FeMoP(100) surface in Pnma, orthorhombic, 8.8 Å thick by PBE (remark: doubtful) → mean nearest-neighbor separation 2.285 angstrom, slab thickness d between the centres of the outermost atoms 8.534 angstrom, minimum interatomic distance 2.170 angstrom
Al2AgTi in P4/mmm, tetragonal, neutral Ag vacancy, 32-atom simulation cell by r2SCAN → density of electronic states g(E) within roughly 0.4 eV on either side of the Fermi level 0.473 states/eV per atom
scheelite-type hafnium germanate(001) surface, 10.6 Å thick by PBEsol (remark: doubtful: it includes the strain energy of another functional's geometry) → surface energy per unit area 1.32 J/m2
HfSiC2 in R3m, rhombohedral, substitutional In impurity at the Si site, 14.3% In-doped by PBE0 → calculated gap between the highest occupied and lowest unoccupied levels 0.000 eV
AgLi3Cl3Br(100) surface in I4mm, tetragonal, 12.9 Å thick by HSE03 → EA 2.80 eV
LuCuNI in P3m1 by PBEsol → lattice constant a 3.723 angstrom, c 6.504 angstrom, ρ 8.070 g/cm³, mean nearest-neighbor separation 2.166 angstrom, minimum interatomic distance 1.867 angstrom
rhombohedral C3S, substitutional Cl impurity at the O site (site 6 of 9), 1 out of 15 by MACE-MPA-0 (machine-learned potential) → substitution energy E_sub 3.77 eV
NiPtSi2(010) surface in Pmn2_1, orthorhombic, 10.8 Å thick by PBE → mean nearest-neighbor separation 2.352 angstrom, slab thickness d between the centres of the outermost atoms 9.740 angstrom, minimum interatomic distance 2.299 angstrom
Sn4Pd in Ccce, orthorhombic by PET-OMat-S (machine-learned potential) → heat of formation -0.24 eV/atom; vs experimental value: formation enthalpy -135 kJ/mol, or -0.2798 eV/atom
CoMnLi2As2(001) surface in P-4m2, tetragonal, 18.7 Å thick by PBE (remark: doubtful) → electron work function 2.94 eV
InBi2SbTe6, 2D form by PBE (remark: doubtful) → EA 4.56 eV
InGdN2 in R-3m, rhombohedral by PBE → lattice constant a 3.483 angstrom, c 16.26 angstrom, ρ 8.751 g/cm³, mean nearest-neighbor separation 2.420 angstrom, minimum interatomic distance 2.415 angstrom
O3-type sodium thiochromite by r2SCAN → calculated max. energy gap near E_F 1.816 eV, calculated gap between the highest occupied and lowest unoccupied levels 1.816 eV
Mg3Si2GeP6 in P31m, trigonal by r2SCAN → volume 21.6 Å3/atom
GePbSi2C3Sn in Cm, monoclinic by PET-OMAD-S (machine-learned potential) → polycrystalline shear modulus in the Voigt-Reuss-Hill approximation 63.49 GPa, Young's modulus (Voigt–Reuss–Hill average) 162.4 GPa, maximum phonon frequency at Γ (simulation cell) 714.4 cm⁻¹, ΔH_mix relative to GeSi3C3Sn (Cm) and GePb3C3Sn (Cm) 59.24 meV atom⁻¹
antifluorite diiridium phosphide(111) surface, 6.5 Å thick by r2SCAN+rVV10 → calculated energy band gap 0.00 eV